Crystal, Space group, System, Functional, Remark, Result, experiment
Zr2Al, I4/mcm, "neutral interstitial carbon atom, supercell of 24 atoms", GGA-PBE, -, maximum host-atom displacement 0.263 angstrom, -
MgAg3, I4/mmm, "Cd substituting for Mg, 1 in 8", GGA-PBEsol, -, substitution energy E_sub 0.49 eV, -
(11-20) ordered Mg0.5Zn0.5O surface, R3m, 6.5 Å thin film, r²SCAN, -, average nearest-neighbor distance 1.900 angstrom; slab thickness between the outermost nuclei 4.840 angstrom; minimum atomic pair distance r_min 1.849 angstrom, -
ScGe2SbS5, P3m1, -, r²SCAN, doubtful, CBM effective mass 0.85 m₀, -
InGa2Al3PN5, Cm, -, GGA-PBE, -, enthalpy of formation -0.67 eV atom⁻¹, -
RuNi2AgAl4, P4/mmm, "neutral Ni vacancy (site 1 of 2), 32-atom cell, from the pure elements", MACE-MPA-0 (machine-learned potential), -, defect formation enthalpy ΔH_f 1.23 eV, -
rhombohedral GeSe, R3m, "2D sheet, 2L", LDA, doubtful, ionization potential 4.12 eV, "GeSe (orthorhombic (GeS-type, Pnma)): ionisation energy = 5.47 eV (photoemission)"
Mg2GeSiN4, Pc, -, PET-MAD-S 1.6+D3(BJ) (machine-learned potential), -, shear modulus (VRH average) 100.9 GPa; aggregate Young's modulus Y (VRH) 252.3 GPa, -
HfZrO4, Pmmm, -, r2SCAN+rVV10, doubtful: it includes the strain energy of another functional's geometry, enthalpy of formation -3.86 eV atom⁻¹, -
Ti3WAl8, Amm2, -, r2SCAN+D3(BJ), -, density of states N(E) averaged over approximately E_F ± 0.4 eV 0.456 states/eV per atom, -
ordered WS1.5Se0.5, C2/m, -, PBE+D3(BJ), -, volume per atom 18.1 Å³/atom, -
(11-20) ordered PbS0.6Se0.4 surface, R-3m, 8.5 Å thin film, LDA, -, calculated energy gap 1.07 eV, -
In4AlP4Sb, I-4, -, GGA-PBEsol, -, bulk modulus B 65 GPa, -
ordered In0.5Ga0.5Se, P-6m2, -, HSE06@PBE, -, calculated width of the largest electronic gap close to E_F 1.062 eV; calculated E_LUMO − E_HOMO 1.062 eV, -
ZrWC, P3m1, -, GGA-PBEsol, -, lowest zone-center optical phonon frequency (negative if imaginary) 132.5 1/cm, -
Ta3MoSe8, P1, -, LDA, doubtful, density of states N(E) averaged over approximately E_F ± 0.4 eV 0.574 states/eV per atom, -
TaMoS4, C2/m, -, rev-vdW-DF2, -, density of states N(E) averaged over approximately E_F ± 0.4 eV 0.496 states/eV per atom, -
TiMo3Se3Te5, P3m1, "bismuth-on-selenium substitution (site 3 of 3), site fraction 1/9", LDA, -, density of states N(E) averaged over approximately E_F ± 0.4 eV 0.342 states/eV per atom, -
MgZnF4, P-421m, "Sb substituting for Zn, 1 in 4", MS2, -, total spin moment per cell 1 μ_B; maximum site-projected spin moment 0.330 μ_B, -
tetragonal HfO2, -, -, HSE, -, calculated energy gap 6.32 eV, HfO2 (phase not stated): band gap = 6.0 eV (gate dielectric)
AgTa2Sb3, P-4m2, "platinum-on-silver substitution, site fraction 1/4", r²SCAN, doubtful: it includes the strain energy of another functional's geometry, substitution energy E_sub -1.32 eV, -
PtPdSi2, P21/m, "arsenic-on-silicon substitution (site 1 of 2), -3% biaxial strain in the (010) plane (indexed on the ordered cell), 1 in 16", GGA-PBEsol, -, density of states N(E) averaged over approximately E_F ± 0.4 eV 0.249 states/eV per atom, -
Fe2CoMn, P4/mmm, "(110) surface, 7.8 Å film", GGA-PBE, doubtful: it includes the strain energy of another functional's geometry, γ_surf 2.49 J m-2, -
(010) Sn2Ge2SeTe3 surface, Cm, 6.5 Å thin film, PET-OMat-S (machine-learned potential), -, γ_surf 0.33 J m-2, -